Computed values

crystal & symmetry & system & method & calculated band gap [eV] & lab value \\
\hline
MgCd2Cl6 & P-31m & sheet, 1 layer & HSE06@PBE & 5.55 & - \\
CrCTe & No. 31 & - & AM05 & 0.00 & - \\
CdI2-type hafnium disulfide & - & atomically thin sheet, thickness of 5 layers & PBE0@PBE & 2.56 & bulk HfS2 (P-3m1): band gap = 2.06 eV (20 K, transmittance and thermoreflectance) \\
Cu$_{4}$TiS$_{4}$ & No. 121 & (001) facet, thickness t = 21.4 Å & PBEsol & 0.94 & - \\
LaSi$_{2}$TaO$_{8}$ & No. 119 & (100) facet, thickness t = 3.4 Å & PBE & 1.79 & - \\
W$_{2}$Mo & No. 164 & (10-10) facet, thickness t = 15.4 Å & PW91 & 0.00 & - \\
rock-salt yttrium bismuthide & - & - & vdW-DF-cx & 0.00 & band gap = 0 eV (metallic, no gap) \\
rock-salt yttrium nitride & - & - & HSE06 & 1.13 & band gap = 1.5 eV \\
chalcopyrite MgSiP2 & I-42d & - & PBEsol+D3(BJ) & 1.03 & band gap = 2.34 eV (chalcopyrite, UV-vis-NIR transmittance) \\
ordered Sn$_{0.25}$Si$_{0.75}$ & No. 42 & (010) facet, hydrogen-terminated film, 9.7 Å thick & HSE06@PBE & 1.26 & - \\
Li$_{3}$GaIn$_{2}$O$_{6}$ & No. 12 & - & HSE06@PBE & 4.22 & - \\
Mo2Te3S & Cm & sheet, 2 layers & rVV10 & 0.57 & - \\